Simulation summary

Within PBE+D3(BJ), AuSbS2 (P4mm, tetragonal) is found to have a mean Fermi speed of 9.624 10⁵ m/s. Within PBE, LiAlO2 (Cmmm, orthorhombic) (constrained to the LiGaO2 lattice) is found to have an average nearest-neighbour interatomic distance of 1.854 Å and an average distance from the Al site to its 4 nearest neighbors of 1.822 Å. GaAlN2 (P3m1, trigonal) was studied in HSE06@PBE, where its calculated VBM–CBM gap equals 3.93 eV. Within LDA (VWN), SnSbF (P-6m2, hexagonal) (pressurized to 2 GPa) is found to have a calculated VBM–CBM gap of 0.00 eV. CsKTeCl6 (F-43m, cubic) ((111) biaxial strain, ε = +4.5%) was studied in r2SCAN+D3(BJ) (remark: doubtful), where its effective mass of electrons equals 0.77 m_e. ZrSnO4 (Pnc2, orthorhombic) was studied in PET-OMat-S (machine-learned potential), where its volume per atom equals 12.6 Å³/atom. In the lab, SrZrO3 (Pnma) shows a volume of 13.79 Å³/atom (diffraction). cubic SrZrO3 was studied in LDA, where its volume per atom equals 13.8 Å³/atom. MgZnO2 (Cm, monoclinic) (under biaxial strain of +1.5% in the (001) plane, other dimensions fixed) was studied in rigid-ion Morse (force field), where its energy difference ΔE with respect to the unstrained lattice equals 4.675 meV per atom and its average in-plane stress (tensile positive) equals 4.073 GPa. Within PBE+rVV10L, HfPtSe4 (P2/m) (+1.5% uniaxial strain along [001], other dimensions held) (remark: doubtful: the gap is so narrow that the bands may be crossed or inverted) is found to have a calculated direct gap Eg,dir of 0.513 eV. Within PBEsol, W3MoO12 (Amm2) (-2% uniaxial strain along [100]) (remark: doubtful) is found to have an effective mass of electrons of 0.23 m_e. AuAg7 (Pmm2, orthorhombic) was studied in PBE, where its density of states N(E) averaged over approximately EF ± 0.2 eV equals 0.259 states/eV per atom. Within PBEsol, TiCu3O4 (P2/m, monoclinic) (pressurized to 3 GPa) is found to have a density of states N(E) averaged over approximately EF ± 0.2 eV of 0.234 states/eV per atom, a DOS spin polarization near EF of -47.11 % and a highest spin moment of any atom of 0.505 μ_B. As measured, unstrained CuGaSe2 (I-42d) has a band gap of 1.6 eV. chalcopyrite CuGaSe2 (I-42d, tetragonal) (+1% axial strain in the [001] direction) was studied in PBE+D3(BJ), where its calculated direct gap Eg,dir equals 0.169 eV. Within MACE-MPA-0 (machine-learned potential), SnSrTi2O6 (Amm2, orthorhombic) is found to have an E_form of -2.86 eV/atom. ScInSi2O7 (C2) (-1% biaxial strain in the (010) plane) was studied in r2SCAN+rVV10, where its calculated direct gap Eg,dir equals 4.251 eV. As measured, Ni (α) has a density of 8.9 g/cm³ (293 K). Within PBEsol, Ni (P6_3/mmc, hexagonal) (NM calculation) is found to have a lattice constant a of 2.442 Å, a lattice constant c of 8.010 Å, a ρ of 9.424 g/cm3 and an average nearest-neighbour interatomic distance of 2.442 Å. Mg4As2Se (P-6m2) was studied in PBEsol, where its effective mass of electrons equals 0.11 m_e. Within rigid-ion Morse (force field), BaSrTi2O6 (P4/mmm) (P4/mmm order with 33% unlike pairs) is found to have a volume per atom of 12.4 Å³/atom. When AlN (P63mc) is measured, the transverse speed of sound is 6333 m/s, or 6.333 km/s (wurtzite) and the Debye temperature is 950 K (wurtzite, 0 K, calorimetric). Within LDA, AlN is found to have a polycrystalline shear wave velocity of 6.177 km/s and a θD from elastic constants of 942.0 K. SrAgSF (P4/nmm, tetragonal) was studied in SevenNet-0 (machine-learned potential), where its volume per atom equals 19.4 Å³/atom. Experiment gives Si (Fd-3m) a longitudinal speed of sound of 8.99 km/s (single crystal), a transverse speed of sound of 5.41 km/s and a Debye temperature of 647 K. hexagonal diamond Si (P63/mmc) was studied in PBE, where its longitudinal wave velocity of the polycrystalline aggregate equals 8.663 km/s, its polycrystalline shear wave velocity equals 5.202 km/s and its θD from elastic constants equals 626.8 K. When unstrained SrTiO3 (Pm-3m) is measured, the smallest direct gap is 3.74 eV (photoelectrolysis quantum efficiency). SrTiO3 (P6_3/mmc, hexagonal) ((0001) biaxial strain, ε = +2.4%) was studied in PBE0, where its calculated direct gap Eg,dir equals 3.952 eV. Within PBE, In2NSb (R3m, rhombohedral) (+0.75% axial strain in the [11-20] direction) is found to have a density of states N(E) averaged over approximately EF ± 0.2 eV of 0.312 states/eV per atom. Within HSE06@PBE, Zr3PtS8 (R-3m) is found to have a calculated VBM–CBM gap of 1.22 eV. Within PBE, InAl2P3 (Pmm2, orthorhombic) is found to have a d_max from Al to its first coordination shell of 2.419 Å. Within PBE, RbBiO2 (C2/c, monoclinic) is found to have a calculated VBM–CBM gap of 2.17 eV. Within PBEsol, GeSi2O6 (C222, orthorhombic) ((100) biaxial strain, ε = -2%) (remark: doubtful) is found to have a shortest Ge–X distance (X in the first shell) of 1.743 Å and a d_max from Ge to its first coordination shell of 1.743 Å. WMoTe4 (P-6m2) (at 4 GPa) was studied in rev-vdW-DF2, where its volume strain εV equals -7.602 %. GeSi2 (I-4m2, tetragonal) (-2% axial strain in the [001] direction) was studied in PBE, where its volume per atom equals 21.2 Å³/atom. Within PBE+U, TlMn7O12 (Im-3, cubic) is found to have a calculated band gap on the k-point mesh, which may exceed the true gap (0 if below 0.1 eV) of 0.00 eV. GdMn4In4Al4 (I4/mmm, tetragonal) was studied in PBE+U, where its volume per atom equals 17.8 Å³/atom. A nanosheet of Mo2SSe3 was studied in r2SCAN (remark: doubtful), where its IP equals 5.85 eV.